Calculated properties

CdCuPd2 in P4/mmm, tetragonal, gap: HSE06, wavelength: 248, period: 100, width: 30, height: 150 by Meep, on PBEsol → WGP ER (λ = 248 nm) 20.4 dB, wire-grid transmission for the passed polarisation at 248 nm 43 %
SrErAl3SiO3N4 in P63mc by r2SCANh (remark: 4f levels left out) → theoretical VBM–CBM gap 3.65 eV
In2Sc2Rb2O7 in P-31m, trigonal by DFT (r2SCAN) → heat of formation -2.52 eV/atom
AlSe in R3m, rhombohedral, temperature: 300 by Boltzmann equation in the hybrid HSE06+D3 (remark: relaxed again to a volume 8% smaller than its try's) → average lattice thermal conductivity at 300 K from the Boltzmann transport equation (HSE06) 21.69 W/m-K, HSE06-BTE phonon thermal conductivity at 300 K, minimised over all directions 2.57 W/m-K, lattice thermal conductivity anisotropy ratio κ_max/κ_min at 300 K (BTE, HSE06) 12.15, average phonon linewidth as a percentage of frequency at 300 K from a BTE calculation at the HSE06 level 0.63 %, ratio of coherences' conductivity κ_C to total lattice thermal conductivity at 300 K (Boltzmann equation, HSE06) 0.15 %
Al2SiO5 in Pnnm by r2SCAN+rVV10 → bulk elastic modulus 162 GPa; vs measured: bulk modulus 151 GPa (andalusite, isothermal, K' fixed at 4)
MoAl12 in Im-3 by isotropic Eliashberg theory in r2SCAN → isotropic Eliashberg T_c (r2SCAN, SOC-corrected where applicable) 0.0 K
Hf3LiN4 in I4/mmm, tetragonal by DFT (r2SCAN) → cell volume per atom 11.1 Å3/atom
Mn5O8 in C2/m, monoclinic by Boltzmann equation in r2SCAN (remark: without scattering by spins) → κ_ph anisotropy ratio (max/min, 300 K, r2SCAN-BTE) 1.77, lattice thermal conductivity along the least conductive direction at 300 K (r2SCAN) 8.40 W/m-K, isotropic average of the lattice thermal conductivity tensor at 300 K (Boltzmann transport, r2SCAN meta-GGA) 12.41 W/m-K
Al2SiTe in I-42d, tetragonal by r2SCAN+rVV10 → shear modulus μ 33 GPa, Young's modulus 83 GPa
Na3TeF in Pm-3m, cubic by Boltzmann equation in r2SCAN → wave-like tunneling fraction of the lattice thermal conductivity at 300 K from the Boltzmann transport equation with r2SCAN 12.40 %, κ_ph anisotropy ratio (max/min, 300 K, r2SCAN-BTE) 1.00, κ_lat along the lowest-conductivity axis (T = 300 K, BTE, r²SCAN) 1.77 W/m-K, average relative linewidth ⟨Γ/ω⟩ at 300 K from the r2SCAN phonon Boltzmann equation 4.96 %, Tr(κ_L)/3 (r2SCAN, T = 300 K) 1.77 W/m-K
3R-CuSCN by hybrid DFT (HSE06) → cell volume per atom 17.9 Å3/atom; vs measured: CuSCN (Pbca): volume 16.53 Å³/atom (diffraction)
(100) Ag5Mg2Li5 surface in C2/m, monoclinic by DFT (r2SCAN) → work function Φ 3.12 eV
GaPdV6 in Pm-3, cubic by DFT (r2SCAN) → maximum local moment m_max 0.84 μ_B, μ_0M_s 0.00 T, unsigned degree of spin polarisation at E_F 0.00 %, ferromagnetic stabilization energy relative to the lowest competing magnetic order -14 meV per magnetic atom
LiSrSb in Pnma by DFT (r2SCAN) → density 4.35 g/cm3, energy relative to competing phases -79 meV atom⁻¹, cohesion energy 3.11 eV/atom
Ag2CdSiS4 in I-42m by r2SCANh → ε_∞ 5.48, frequency of the lowest-lying optic mode at the zone centre 38 1/cm, highest zone-centre phonon wavenumber with the longitudinal-optical (LO) correction 543 1/cm
GaNiKF6 in P312, trigonal by r2SCAN+U (remark: the magnetic order is undecided) → net spin moment 0.22 μB/atom
Na5Nd4Ge4O16F in I-4 by r2SCAN+rVV10 (remark: 4f moments left out) → net spin moment 0.00 μB/atom
Nb4H3Se2S6 in P63/mmc, hexagonal by DFT (LDA) → density 5.26 g/cm3, energy relative to competing phases 3 meV atom⁻¹, electronic DOS g(E_F) 0.27 per eV per atom
Pb2SrBaO6 in Pmc21, orthorhombic by DFT (r2SCAN) → density 7.97 g/cm3, energy relative to competing phases 9 meV atom⁻¹, cohesion energy 4.57 eV/atom
Ba3BO3P in P63/mmc, hexagonal by r2SCAN+rVV10 → shear modulus μ 31 GPa, Young's modulus 77 GPa
BaAg in Pnma by r2SCAN+rVV10 → net spin moment 0.00 μB/atom
cubic perovskite BaNbO3 in Pm-3m, (310) surface by r2SCAN+rVV10 → surface energy σ 1.70 J/m²
AgTe2 in Pa-3, cubic by r2SCAN+rVV10 → r2SCAN BTE mean free path Λ_50 at 50% thermal conductivity accumulation at 300 K 11.5 nm, 4-phonon to total scattering rate ratio for heat-carrying modes (phonon BTE, r2SCAN, 300 K) 10.5 %
Pt5Co4 in I4/mmm, tetragonal by DFT (r2SCAN) → density 16.41 g/cm3, energy relative to competing phases 38 meV atom⁻¹, cohesion energy 5.33 eV/atom, electronic DOS g(E_F) 0.55 per eV per atom
(001) In surface in I4/mmm, tetragonal by DFT (r2SCAN) → work function Φ 3.96 eV; vs measured: In (tetragonal, In type, I4/mmm): work function 4.08 eV
CoTa2Si2 in C2/m, monoclinic by r2SCAN+rVV10 → density 11.44 g/cm3, energy relative to competing phases 39 meV atom⁻¹, cohesion energy 6.88 eV/atom, electronic DOS g(E_F) 0.28 per eV per atom
(310) Zr2HfSi2 surface in P4/mbm, tetragonal by DFT (r2SCAN) → surface energy σ 2.19 J/m²
Pt2TiLi in I4/mmm, tetragonal by DFT (r2SCAN) → cell volume per atom 14.2 Å3/atom
HfLiON in P4/mmm, tetragonal by DFT (r2SCAN) → high-frequency dielectric constant ε_∞ (r2SCAN) 14.22
ZnTi3C2 MAX phase by DFT (r2SCAN) → density 5.14 g/cm3, energy relative to competing phases 31 meV atom⁻¹, cohesion energy 5.90 eV/atom, electronic DOS g(E_F) 0.33 per eV per atom
zinc-blende BePo by r2SCAN's bands fitted to HSE06's (with spin-orbit coupling) → HSE06 band gap of the underlying bands, including spin–orbit coupling 1.40 eV
BiSe2 in C2/m, monoclinic by optB86b-vdW → net spin moment 0.00 μB/atom